Computed values

Task: estimate the PET-OMAD-S (machine-learned potential) result for Mg5ZnO6 (#157) (pressurized to 5 GPa).
Answer: mean atomic volume 11.4 Å³/atom

Q: What does AM05 give for CrSi (#194)?
A: The mean atomic volume is 16.5 Å³/atom.
In the lab, CrSi (P213) shows a volume of 12.33 Å³/atom (diffraction).

Q: What does PBE give for Mg6Fe16P7 (#225)?
A: The mean atomic volume is 12.0 Å³/atom.

Q: What does LAK give for layered perovskite Sr2MoO4 (#139) (pressurized to 6 GPa)?
A: The mean atomic volume is 13.9 Å³/atom.

Task: estimate the PBEsol result for GeSi2O6 (#5).
Answer: mean atomic volume 13.1 Å³/atom

Q: What does r2SCAN give for D023 ZrAl3 (#139)?
A: The mean atomic volume is 17.2 Å³/atom.
In experiments on ZrAl3 (I4/mmm), the volume is 17.26 Å³/atom (diffraction).

Q: What does PBE+U give for FeGaAlO4 (Imma)?
A: The mean atomic volume is 10.4 Å³/atom.

Task: estimate the PET-OMAD-S (machine-learned potential) result for α-BeSO4 (pressurized to 2 GPa).
Answer: mean atomic volume 11.2 Å³/atom
In the lab, BeSO4 (I-4) at ambient pressure shows a volume of 11.59 Å³/atom (diffraction).

Task: estimate the LDA result for In2AlN3 (#156).
Answer: mean atomic volume 13.3 Å³/atom

Q: What does PBE give for TbV4Al8 (I4/mmm)?
A: The mean atomic volume is 16.7 Å³/atom.

Q: What does SevenNet-l3i5 (machine-learned potential) give for Nb5C2N3 (#166) (pressurized to 8 GPa)?
A: The mean atomic volume is 10.9 Å³/atom.

Q: What does r2SCAN+D3(BJ) give for SbGaSe2Te (#12) (+3% isotropic strain within the (100) plane)?
A: The mean atomic volume is 26.8 Å³/atom.

Q: What does PBE give for rhombohedral AgBiSe2 (R-3m)?
A: The mean atomic volume is 25.3 Å³/atom.
As measured, AgBiSe2 (R-3m) has a volume of 24.77 Å³/atom (diffraction).

Q: What does PET-MAD-S 1.6+D3(BJ) (machine-learned potential) give for HfCl4 (#13) (uniaxially strained by -1% along [001])?
A: The mean atomic volume is 27.1 Å³/atom.
As measured, unstrained HfCl4 (P2/c) has a volume of 27.35 Å³/atom (diffraction).

Q: What does PBEsol give for Mg4NAsCl2 (#119)?
A: The mean atomic volume is 17.6 Å³/atom.

Q: What does MACE-MPA-0 (machine-learned potential) give for spinel MgGa2O4?
A: The mean atomic volume is 10.8 Å³/atom.

Task: estimate the PET-MAD-S 1.6+D3(BJ) (machine-learned potential) result for BaSnO3 (#74) (uniaxially strained by +0.8% along [001]) (remark: doubtful).
Answer: mean atomic volume 14.0 Å³/atom
As measured, unstrained BaSnO3 (Pm-3m) has a volume of 13.87 Å³/atom (diffraction).

Task: estimate the revPBE result for ordered Ga0.5Al0.5Sb (#160).
Answer: mean atomic volume 30.6 Å³/atom

Q: What does PBE give for GeTiO3 (#38) (pressurized to 8 GPa)?
A: The mean atomic volume is 11.7 Å³/atom.

Task: estimate the LAK result for fcc Au.
Answer: mean atomic volume 19.3 Å³/atom
Experimentally, Au (Fm-3m) has a volume of 16.96 Å³/atom (diffraction).

Q: What does r2SCAN give for rutile-type CaBr2 (#136)?
A: The mean atomic volume is 33.8 Å³/atom.
Experimentally, CaBr2 (Pnnm) has a volume of 32.74 Å³/atom (diffraction).

Task: estimate the PW91 result for ordered Mg0.5Hg0.5Se (#156) (uniaxially strained by -2.25% along [1-100]).
Answer: mean atomic volume 28.6 Å³/atom

Q: What does PBE give for BaSrMn2O6 (#187) (uniaxially strained by -1.2% along [1-100]) (remark: not the ground state)?
A: The mean atomic volume is 13.4 Å³/atom.

Q: What does PW91 give for LuNi2B2C (#139)?
A: The mean atomic volume is 10.6 Å³/atom.

Task: estimate the rev-vdW-DF2 result for GeSi2C2 (#160).
Answer: mean atomic volume 12.7 Å³/atom

Q: What does PBE+D4 give for NaH (Fm-3m)?
A: The mean atomic volume is 13.8 Å³/atom.
In the lab, it shows a volume of 14.53 Å³/atom (diffraction).

Task: estimate the PBEsol result for AlB2-type TaB2.
Answer: mean atomic volume 9.0 Å³/atom
In experiments on it, the volume is 8.81 Å³/atom (diffraction).

Q: What does MACE-MPA-0 (machine-learned potential) give for Co6ZrSiGe5 (#183) (+1.5% isotropic strain within the (0001) plane)?
A: The mean atomic volume is 13.4 Å³/atom.

Q: What does PET-OMAD-S (machine-learned potential) give for θ-Al2O3 (uniaxially strained by +1% along [010])?
A: The mean atomic volume is 9.5 Å³/atom.
Experiment gives unstrained Al2O3 (C2/m) a volume of 9.37 Å³/atom (diffraction).

Q: What does PBE give for Hf2Co21C6 (#225)?
A: The mean atomic volume is 9.8 Å³/atom.

Task: estimate the PET-OMat-S (machine-learned potential) result for Ru4GeSi3 (R3).
Answer: mean atomic volume 13.6 Å³/atom

Q: What does PET-OMat-S+D3(BJ) (machine-learned potential) give for ZnSnS3 (#156) (initial symmetry: Cm (No. 8))?
A: The mean atomic volume is 22.3 Å³/atom.